[GGA-PBEsol] TlSbO2 [Pbcm, orthorhombic]: calculated direct gap E_g^dir = 1.24 eV
[HSE06] Ba2BiNbO6 [R-3]: calculated direct gap E_g^dir = 3.20 eV, volumetric mass density = 7.14 g/cm^3, energy relative to competing phases = 39 meV atom⁻¹ [lab value: Ba2BiNbO6 (double perovskite, R-3): smallest direct gap 3.24 eV (film, UV-vis transmission and reflection)]
[r²SCAN] hübnerite (WMnO4), gap: HSE06, wavelength: 193, thickness: 500: calculated Kane parameter E_p for the transition across the lowest direct bandgap = 0.18 eV
[r2SCAN, from the optical spectrum] Y3S3Cl [Pm-3m, cubic]: Drude plasma energy ħω_p = 4.66 eV